Simulation summary

DFT-PBE gives a neutral missing Si atom (next to 4 Si) in cubic Si₇C (space group P-43m) (32-atom cell) a density of states N(E) averaged over approximately E_F ± 0.4 eV of 0.130 states/eV per atom.
WC predicts that the (10-10) surface of AuCuSn2 (space group P-3m1) (14.9 Å film) has a density of states N(E) averaged over approximately E_F ± 0.2 eV of 0.417 states/eV per atom.
DFT (r2SCAN) predicts that SrCa3Pb12 (space group Im-3m) has a SrPb₃–CaPb₃ mixing energy (Pm-3m endmembers as reference) of -0.264 meV per atom.
hybrid DFT (HSE06) predicts that Y2TiNiO6 (space group P21/c) has a net magnetic moment μ of 0.20 μB per atom.
DFT (r2SCAN) predicts that C40 TaGe₂ has a density of states N(E) averaged over approximately E_F ± 0.4 eV of 0.307 states/eV per atom.
In the lab, bulk C (diamond, Fd-3m) shows a smallest direct gap of 7.3 eV (298 K). DFT (r2SCAN) predicts that the (110) surface of C (space group Fd-3m) (13.8 Å film, hydrogen-capped) has a theoretical minimum direct band gap of 2.405 eV.
DFT-PBE predicts that the cubic BiPdCe(110) surface (space group F-43m) (12.1 Å film) has a work function of 3.30 eV.
DFT-PBEsol gives a thin (100)-oriented layer of ZrO₂ (about 7 Å thick) an E_vac − E_VBM of 7.45 eV.
Experiment gives unstrained ZnS (4H, P63mc) a band gap of 3.85 eV. HSEsol predicts that 4H-ZnS (under +2.4% of biaxial strain in the (0001) plane) has a theoretical maximum bandgap in the neighbourhood of the Fermi energy of 2.898 eV and a theoretical gap between the highest occupied and lowest unoccupied levels of 2.898 eV.
SevenNet-0 (machine-learned potential) predicts that a C atom occupying a N lattice site (site 3 of 4) in α-Si₃N₄ (space group P31c) (1 in 16) has a substitutional energy of 3.56 eV.
mBJ gives rhombohedral Ga₄Al₃ScS₁₂ (space group R3) an electron band mass of 0.35 m0.
As measured, PbSb2O6 (P-31m) has an optical gap of 3.54 eV (taking the edge as indirect, at an unstated temperature, by diffuse reflectance, on a powder). DFT-PBE predicts that the trigonal PbSb₂O₆(11-20) surface (space group P-31m) (5.4 Å film) has a theoretical band gap of 2.53 eV.
AM05+U gives Zn substituting for In in YInAlGaO6 (space group R3) (1 in 4) a M_tot per cell of 0.998 μB and a largest atomic spin magnetic moment of 0.094 μB.
PET-OMat-S (machine-learned potential) gives monoclinic NiPd₂PtSi₄ (space group Pm) an isotropic shear modulus μ (Hill approximation) of 58.23 GPa, a modulus of elasticity (Hill average) of 155.0 GPa and a max. Γ phonon freq. (computed cell) of 404.4 cm⁻¹.
DFT-PBE gives the monoclinic NiRuGeSi(001) surface (space group P2₁) (4.8 Å film) a specific surface energy of 1.51 J m⁻².
DFT-PBEsol gives the orthorhombic ZnCl₂(010) surface (7.8 Å film) an average nearest-neighbour interatomic distance of 2.201 Å, a film thickness t from the outermost nuclear positions of 6.363 Å and a shortest interatomic distance of 2.099 Å.
HSE06@PBE predicts that the (11-20) surface of Ba2PCl (space group R-3m) (11.4 Å film) has a theoretical minimum direct band gap of 1.502 eV.
DFT-PBEsol gives the (001) surface of orthorhombic NiGe (space group Pnma) (5.7 Å film) a specific surface energy of 1.61 J m⁻².
SevenNet-l3i5 (machine-learned potential) predicts that orthorhombic InIrCo₃Fe₃ (space group Pmmm) has an E_form of 0.02 eV atom⁻¹.
DFT-PBE predicts that GeSi2O6 (space group C2) has a cell volume per atom of 13.7 Å3/atom.
WC predicts that a Cl atom occupying an O lattice site (site 3 of 6) in trigonal YLa₃O₆ (space group P3m1) (1 in 18) (remark: doubtful: it includes the strain energy of another functional's geometry) has a substitutional energy of 3.24 eV.
DFT-PBE gives a B atom occupying a N lattice site (next to 6 Zr) in trigonal NbZr₂N₃ (space group P-3m1) (1 in 12) (remark: doubtful: it includes the strain energy of another functional's geometry) a substitutional energy of 2.58 eV.
DFT (r2SCAN) predicts that tetragonal Pd₂LaSb₂ (space group P4/nmm) has a density of states N(E) averaged over approximately E_F ± 0.4 eV of 0.386 states/eV per atom.
DFT-PBEsol gives the orthorhombic NbTaHfC₃(010) surface (space group Imm2) (4.5 Å film) an average nearest-neighbour interatomic distance of 2.158 Å, a film thickness t from the outermost nuclear positions of 2.298 Å and a shortest interatomic distance of 2.104 Å.
In the lab, TiBaO3 (P4mm) shows a band gap of 3.4 eV (bulk). DFT-PBE predicts that rhombohedral TiBaO₃ (space group R3m) has a theoretical maximum bandgap in the neighbourhood of the Fermi energy of 2.362 eV and a theoretical gap between the highest occupied and lowest unoccupied levels of 2.362 eV.
DFT-PBEsol gives the (11-20) surface of SnSi5 (space group P3m1) (4.0 Å film, hydrogen-capped) an E_vac − E_VBM of 5.05 eV.
r²SCAN+SOC predicts that an Au atom occupying an Al lattice site in B2 AlSc (space group Pm-3m) (1 in 16) (remark: doubtful: it includes the strain energy of another functional's geometry) has a substitutional energy of -0.52 eV.
As measured, HfSiO4 (I41/amd) has a volume of 10.73 Å³/atom (diffraction). DFT (r2SCAN) predicts that monoclinic HfSiO₄ (space group P2₁) has a cell volume per atom of 20.1 Å3/atom.
PBE+D3(BJ) gives monoclinic Sn₂GeSe₆ (space group C2/m) an E_form of -0.28 eV atom⁻¹.
SevenNet-l3i5 (machine-learned potential) gives vacancy-ordered double perovskite SnRb₂Br₆ (space group Fm-3m) a cell volume per atom of 36.8 Å3/atom.
DFT-PBEsol gives a B atom occupying a Si lattice site in trigonal ordered Sn₀.₅Si₀.₁₂₅Ge₀.₃₇₅ (space group P3m1) (under +3% of biaxial strain in the (0001) plane (on the ordered crystal's own axes), 1 in 4) a density of states N(E) averaged over approximately E_F ± 0.4 eV of 0.167 states/eV per atom.
DFT-PBE gives the monoclinic CrWSi₄(100) surface (space group C2/m) (11.5 Å film) (remark: doubtful: it includes the strain energy of another functional's geometry) a specific surface energy of 2.37 J m⁻².